{"compound": "Pb₃SiO", "space_group": "Pm3̄m, no. 221", "method": "MACE-MPA-0 (machine-learned potential)", "lowest Γ-point phonon frequency excluding acoustic modes (imaginary reported as negative) [cm^-1]": -90.06}
{"compound": "NpH3", "space_group": "P-3m1", "system": "+3.6% biaxial strain in the (0001) plane, other dimensions held", "method": "PBEsol", "mean NN distance [Å]": 2.072, "shortest bond length from H to its first coordination sphere [Å]": 1.980, "d_max from H to its first coordination shell [Å]": 2.507}
{"compound": "Ru5Pt2Si2Ge2", "space_group": "P3m1", "method": "PBEsol", "volume per atom [A^3/atom]": 15}
{"compound": "MgScTi₄Co₆", "space_group": "I4/mmm, no. 139", "system": "P = 15 GPa", "method": "PBEsol+DMFT", "maximum long-time d-shell magnetic moment in the paramagnetic phase [μB]": 0.275, "instantaneous d-shell moment (maximum over sites) [μB]": 1.618, "mass enhancement factor": 1.374}
{"compound": "EuRh₂", "space_group": "Fd3̄m, no. 227", "system": "ε_biax = -3.6% in the (001) plane", "experiment": "unstrained EuRh2 (Fd-3m): volume 17.73 Å³/atom (diffraction)", "method": "PBEsol", "volume per atom [A^3/atom]": 17}
{"compound": "LuYAsSb", "space_group": "R3m, no. 160", "method": "PBEsol", "remark": "without LO-TO splitting", "highest Γ-point phonon frequency [cm^-1]": 188}
{"compound": "CrAs₂", "space_group": "Pnn2, no. 34", "system": "P = 5 GPa", "method": "N12", "magnetic moment [Bohr magnetons per atom]": 0.0}
{"compound": "Zn3In2Se6", "space_group": "R3", "system": "+2.25% uniaxial strain along [11-20]", "method": "HSE06", "volume per atom [A^3/atom]": 26}
{"compound": "CrMn₂Pd", "space_group": "Fm3̄m, no. 225", "method": "LDA", "remark": "doubtful", "density of electronic states g(E) within roughly 0.2 eV on either side of the Fermi level [states/eV per atom]": 1.165, "average vF [10⁵ m/s]": 2.270, "spin polarization P close to the Fermi level [%]": -37.95, "maximum spin magnetic moment on a single atom [μB]": 2.576}
{"compound": "La₄PdPtAl₂", "space_group": "Pmm2, no. 25", "method": "r2SCAN", "volume per atom [A^3/atom]": 27}
{"compound": "BiS", "space_group": "P3̄m1, no. 164", "system": "strained +3.6% in shear between [11̄00] and [0001]", "method": "r2SCAN+D3(BJ)", "energy difference ΔE with respect to the unstrained lattice [meV atom⁻¹]": 2.222, "tangential stress [GPa]": 0.744}
{"compound": "Y₆As₂SbBi₃", "space_group": "C2/m, no. 12", "system": "P = 4 GPa", "method": "r2SCAN", "lattice parameter a [Å]": 18.59, "unit-cell edge length b [Å]": 4.247, "cell parameter along the c axis [Å]": 8.552, "volumetric mass density [g/cm^3]": 7.248, "mean NN distance [Å]": 2.945, "shortest bond length from Sb to its first coordination sphere [Å]": 3.000}